First-principles data

Compound & Space group & System & measured & Method & Remark & Result \\
\hline
Ir1 Sb1 Te1 & P2$_{1}$3 & - & - & DFT-HSE06 & - & calculated smallest direct gap 1.687 eV; hole effective mass m$_{h}$* harmonically averaged over directions 0.257 mₑ \\
Ba1 Cd1 O8 S2 & R$\bar{3}$ & - & - & M06-SX & - & calculated smallest direct gap 7.279 eV \\
As1 B2 N1 & P$\bar{4}$m2 & - & - & DFT-HSE06 & - & calculated smallest direct gap 0.960 eV; modulus of rigidity (Hill average) 184.8 GPa; aggregate Young's modulus Y (VRH) 435.5 GPa; elastic stiffness constant C$_{11}$ 488.8 GPa; elastic stiffness constant C$_{12}$ 66.85 GPa; elastic stiffness constant C$_{13}$ 115.2 GPa \\
Al2 As3 Ga2 N1 & P$\bar{4}$m2 & +0.75% (001) biaxial strain & - & DFT-r2SCAN & - & calculated smallest direct gap 0.877 eV \\
As2 Ca3 Lu3 P1 S3 & Cm & - & - & DFT-HSE06 & - & calculated smallest direct gap 1.917 eV; hole effective mass m$_{h}$* harmonically averaged over directions 0.352 mₑ \\
O12 Si1 Sn1 W2 Zn2 & P$\bar{3}$ & - & - & M11 & - & calculated smallest direct gap 9.572 eV \\
Cs1 F2 I1 & R$\bar{3}$m & - & - & SCAN & - & calculated smallest direct gap 3.018 eV \\
C1 Cd1 N2 & R$\bar{3}$m & applied [11$\bar{2}$0]–[0001] shear of +3.6% & - & DFT-r2SCAN & - & calculated smallest direct gap 2.774 eV \\
Ag3 Au1 Cd2 Ge2 S4 Se4 & C2 & - & - & DFT-HSE06 & - & calculated smallest direct gap 1.465 eV \\
Al1 As3 Ga2 & I$\bar{4}$m2 & under biaxial strain of +2.4% in the (001) plane, other dimensions fixed & - & GW (G0W0@PBE) & - & calculated smallest direct gap 1.235 eV \\
Ag2 Nb1 O4 Tl1 & I$\bar{4}$2m & same cell size and shape as Na$_{2}$TlNbO$_{4}$ & - & DFT-r2SCAN & - & calculated smallest direct gap 2.494 eV \\
C$_{6}$H$_{14}$N$_{4}$O$_{4}$S$_{2}$ & P$\bar{1}$ & at a pressure of 0.5 GPa & - & evGW0@r²SCAN & - & calculated smallest direct gap 6.070 eV \\
Ba3 Bi4 O9 & R32 & - & - & LC-ωPBE & - & calculated smallest direct gap 6.827 eV \\
La2WO6 & C2/m & - & - & DFT-HSE06 & - & calculated smallest direct gap 3.130 eV \\
Ca2 O9 Sr1 Tl4 & R32 & - & - & DFT-r2SCAN & - & calculated smallest direct gap 0.542 eV \\
B1 Ca2 F1 O3 & R$\bar{3}$c & same cell size and shape as Cd$_{2}$BO$_{3}$F & - & DFT-HSE06 & - & calculated smallest direct gap 5.300 eV \\
C$_{3}$H$_{12}$InN & R3m & - & - & HSE06+D3(BJ) & - & calculated smallest direct gap 5.944 eV \\
S3 Se1 W2 & R3m & R3m atomic arrangement with 20% mixed pairs & - & GFN1-xTB (tight binding) & - & calculated smallest direct gap 0.693 eV \\
α-quartz GeO2 & P3121 & - & band gap = 6.6 eV (hexagonal, quartz type) & DFT-HSE06 & - & calculated smallest direct gap 5.633 eV \\
Cd1 Ga4 P4 Se1 & R3m & - & - & DFT-HSE06 & - & calculated smallest direct gap 2.175 eV \\
Tl3SeO4F & I4/mcm & +1.2% uniaxial strain along [001] & - & HSE06@PBE & - & calculated smallest direct gap 4.028 eV \\
Ga2 O11 Si4 & P$\bar{1}$ & - & - & rev-vdW-DF2 & - & calculated smallest direct gap 3.445 eV \\
In7GaTe3Se5 & P3m1 & at 3 GPa & - & HSE06+D3 & - & calculated smallest direct gap 0.773 eV \\
Cl1 Lu1 Se1 & Pmmn & - & - & rev-vdW-DF2 & - & calculated smallest direct gap 2.101 eV \\
Ba1 Cl2 Hg1 O2 Pb1 & Cm & - & - & DFT-PBEsol & - & calculated smallest direct gap 2.937 eV \\
hexagonal GaTe & P6$_{3}$/mmc & at a pressure of 8 GPa & GaTe (P63/mmc): smallest direct gap = 1.45 eV (film, optical transmission) & HSE06+D3(BJ) & doubtful & calculated smallest direct gap 1.979 eV \\
O1 Sn1 & Pmn2$_{1}$ & -1% (100) biaxial strain & unstrained O1 Sn1 (P4/nmm): smallest direct gap = 2.27 eV & RS-DDH & - & calculated smallest direct gap 2.783 eV \\
C1 Te2 & P4$_{2}$/mnm & at a pressure of 2 GPa & - & LDA (VWN) & doubtful: the gap is so narrow that the bands may be crossed or inverted & calculated smallest direct gap 1.139 eV \\
Kr & Fm$\bar{3}$m & at a pressure of 4 GPa & Kr (solid, Fm-3m) at ambient pressure: band gap = 11.7 eV & M08-SO & - & calculated smallest direct gap 10.68 eV \\
TaS2H & R3m & - & - & HSE12s+SOC & - & calculated smallest direct gap 2.913 eV \\
Cs2 O7 U2 & C2/m & +2.25% (001) biaxial strain & - & DFT-r2SCAN & - & calculated smallest direct gap 1.943 eV \\
Hf3 O8 Ti1 & Pmmm & at a pressure of 4.5 GPa & - & DFT-HSE06 & - & calculated smallest direct gap 3.219 eV \\